DFT results

Within HSE06+D3(BJ), a neutral lanthanum antisite on the calcium site in calcium lanthanum nitride Ca2LaN2 (#166) (35-atom supercell, referenced to the pure elements) (remark: doubtful: it includes the strain energy of another functional's geometry) is found to have a ΔEf of -0.90 eV. Within DFT-r2SCAN, a (100)-oriented surface of Mg-Ag-Cu compound MgAgCu (#129) (7.6 Å thick film) is found to have a WF of 3.88 eV. the Hf-Co-Ag compound HfCo4Ag (#216) was studied in optB88-vdW, where its density of states within about 0.4 eV of the Fermi energy equals 1.259 states/eV per atom, its spin polarisation of the electronic states near the Fermi level equals -58.57 % and its highest spin magnetic moment among all atomic sites equals 1.231 Bohr magnetons. Within DFT-HSE06, Hg3Zn3S4Te2 (Cm) is found to have a computed band-gap energy of 0.94 eV. Within DFT-PBEsol, a (001)-oriented surface of Fe-Pd-Au compound FePd3Au (#15) (9.0 Å thick film) is found to have a magnetization M of 0.82 Bohr magnetons per atom. Within HSE12+SOC, a (100)-oriented surface of barium copper silicide BaCuSi (#129) (6.2 Å thick film) is found to have a computed band-gap energy of 0.00 eV. Within DFT-HSE06, neutral interstitial hydrogen in calcium lanthanum telluride CaLa6Te8 (#139) (30-atom supercell, referenced to the pure elements) (remark: doubtful: it includes the strain energy of another functional's geometry) is found to have a ΔEf of -0.03 eV. Selenium on the silicon site in FeSi-type RuSi (on 1 of 16 sublattice sites) was studied in PBEsol+U, where its computed energy separation between the highest filled and lowest empty states equals 0.000 eV. A (110)-oriented surface of Ca-La-Zn compound CaLa4Zn5 (#123) (7.8 Å thick film) was studied in DFT-HSE06, where its WF equals 3.11 eV. Within DFT-r2SCAN, AsGa2InP2 (#44) is found to have an arithmetic mean of the Voigt and Reuss shear moduli of 44.36 GPa, an aggregate Young's modulus Y (VRH) of 111.3 GPa, a Poisson's ratio (Voigt–Reuss–Hill average) of 0.254, a vL (polycrystal) of 5.324 km s⁻¹, a transverse acoustic velocity vT in polycrystalline form of 3.057 km s⁻¹ and a Debye temperature ΘD from the average sound velocity of 356.5 K. A (001)-oriented surface of β-OsP4 (#2) (4.7 Å thick film) was studied in DFT-r2SCAN, where its surface energy γ equals 1.67 J m-2. Within DFT-HSE06, selenium on the oxygen site (3-fold site) in strontium indium tantalum oxide Sr2InTaO6 (#12) (on 1 of 24 sublattice sites) is found to have a computed largest spacing between adjacent energy levels near the Fermi level of 4.421 eV and a computed energy separation between the highest filled and lowest empty states of 4.421 eV. When undoped Sr2InTaO6 (P21/c) is measured, the band gap is 3.84 eV (powder, diffuse reflectance). Within DFT-r2SCAN, a (10-10)-oriented surface of silver chromium titanium selenide Ag2Cr2TiSe6 (#162) (10.8 Å thick film) is found to have a magnetization M of 0.55 Bohr magnetons per atom. SrSiO3 (Pna21) was studied in rigid-ion Morse (force field), where its lowest ω_opt(Γ) (< 0 if imaginary) equals 14.14 cm^-1. C8NbSi2Ti4W (#6) was studied in DFT-PBEsol, where its average volume per atom equals 12.3 Å³/atom. Within HSE12, the (11-20) surface of KScO2 (P63/mmc) (8.0 Å film) is found to have an ionization energy of 4.35 eV. Within DFT-PBEsol, the (101) surface of Ti4FeRh (P4/mmm) (11.4 Å film) is found to have a density of states within about 0.2 eV of the Fermi energy of 0.920 states/eV per atom. A (11-20)-oriented surface of Sr-Ag-Zn compound SrAg2Zn (#160) (6.8 Å thick film) was studied in DFT (LDA) (remark: doubtful: the cells may differ in a second way, such as a distortion that only some of them made, so their differences needn't come from the stated change), where its density of states within about 0.2 eV of the Fermi energy equals 0.491 states/eV per atom. Within OFR2, a neutral magnesium antisite on the indium site in Mg-Pd-In compound Mg3Pd4In2 (#164) (periodic cell with 36 atoms) is found to have a density of states within about 0.4 eV of the Fermi energy of 0.374 states/eV per atom. Hg substituting for Al (11-fold site) in Ba7Al13 (P-3m1) (1 in 26) was studied in DFT-PBEsol, where its ΔE_sub equals -0.26 eV. Selenium on the tellurium site in scandium ruthenium telluride Sc6RuTe2 (#157) (on 1 of 6 sublattice sites) was studied in DFT-PBEsol, where its density of states within about 0.4 eV of the Fermi energy equals 0.961 states/eV per atom. Within DFT-PBEsol, the Ca-Y-Ag compound CaY2Ag6 (#191) is found to have a density of states within about 0.2 eV of the Fermi energy of 0.604 states/eV per atom, an arithmetic mean of the Voigt and Reuss shear moduli of 21.97 GPa, an aggregate Young's modulus Y (VRH) of 59.60 GPa, an elastic stiffness coefficient c11 of 127.5 GPa, an elastic stiffness coefficient c12 of 92.62 GPa and an elastic stiffness coefficient c13 of 42.30 GPa. TiMoGe4 (Pmn21) was studied in rVV10 (remark: doubtful: it includes the strain energy of another functional's geometry), where its enthalpy of mixing ΔH_mix from the Pnma end members TiGe2 and MoGe2 equals 41.16 meV per atom. Copper on the iron site in Fe-Ir compound FeIr7 (#139) (on 1 of 4 sublattice sites) was studied in DFT-HSE06 (remark: doubtful: it includes the strain energy of another functional's geometry), where its ΔE_sub equals 1.34 eV.